Computed values

compound & symmetry & method & result & experiment \\
\hline
monoclinic Sn2P2Se6 & P21/c & r2SCAN meta-GGA & cell parameter a 6.892 angstrom; unit-cell edge length b 7.844 angstrom; crystallographic angle β 124.21 degrees & a = 6.808, b = 7.682, c = 11.667 Å (single crystal, 293 K, single-crystal X-ray diffraction, on the paper's own axes) \\
monoclinic Ga4SnS7 & Pc & BEEF-vdW & cell parameter a 7.422 angstrom; unit-cell edge length b 6.522 angstrom; length of lattice vector c 12.736 angstrom; crystallographic angle β 105.90 degrees & a = 7.269, b = 6.361, c = 12.408 Å (293 K, X-ray diffraction, on the paper's own axes) \\